Simulation summary

r2SCAN predicts that lutetium in P6<sub>3</sub>/mmc (-1% uniaxial strain parallel to [0001]) has an in-plane ρ<sub>0</sub> × λ (⊥ c) of 15.28 10⁻¹⁶ Ω m², a bulk resistivity × MFP, c direction of 5.920 10⁻¹⁶ Ω m², an E(ε) − E(0) of 0.879 meV atom⁻¹ and a tension-positive uniaxial stress of -0.921 GPa. PBE predicts that N<sub>4</sub>NbZr<sub>3</sub> in P4/mmm has a density of states within about 0.2 eV of the Fermi energy of 0.383 states/eV per atom. PBEsol predicts that diyttrium carbide in R-3m has a volume of 22.3 A^3/atom. As measured, it has a volume of 22.71 Å³/atom (diffraction). PBEsol predicts that Al<sub>2</sub>GaN<sub>4</sub>Sc in R-3m has an electron band mass of 0.46 m0.